When D022 Al$_3$Ta (I4/mmm, #139) (-2% strain applied along the [001] axis) is calculated with PBE, the volume is 15.8 Å³ per atom. Experimentally, unstrained Al3Ta (I4/mmm) has a volume of 15.75 Å³/atom (293 K, diffraction).

We ran PW91 on ZrCuPb (P63/mmc) (+1.2% biaxial strain in the (0001) plane) and found that its volume is 20.3 Å³ per atom.

We ran MACE-MPA-0 (machine-learned potential) on Co$_6$NbTa (P4/mmm, #123) (+2% strain applied along the [100] axis) and found that its volume is 12.3 Å³ per atom.

We ran SCAN on Al$_3$Ga$_2$Sc$_3$N$_8$ (Pm, #6) and found that its volume is 12.0 Å³ per atom.

We ran PBE on InTe$_2$ (P$\bar{3}$m1, #164) ((001) biaxial strain, ε = -1%) and found that its volume is 30.5 Å³ per atom.

When LaAgO2 (R-3m) (at 10 GPa) is calculated with AM05, the volume is 17.8 Å³ per atom.

When Li$_2$Na$_2$OSe (R3m, #160) (at 12 GPa) is calculated with PBEsol, the volume is 13.4 Å³ per atom.

When NiCuAl2 (P2/m) (-1% biaxial strain in the (001) plane) is calculated with PBEsol, the volume is 12.5 Å³ per atom.

We ran PET-OMAD-S (machine-learned potential) on MgZn (P63/mmc) and found that its volume is 17.4 Å³ per atom.

When VO$_2$ (I4/mmm, #139) (NM calculation) is calculated with PBEsol, the volume is 23.1 Å³ per atom. In experiments on VO2 (P21/c), the volume is 9.79 Å³/atom (diffraction).

When Pd$_4$SiGe$_3$ (Pm, #6) is calculated with MACE-MPA-0 (machine-learned potential), the volume is 16.0 Å³ per atom.

We ran SevenNet-l3i5+D3(BJ) (machine-learned potential) on LiBPbO$_4$ (I$\bar{4}$, #82) and found that its volume is 11.8 Å³ per atom.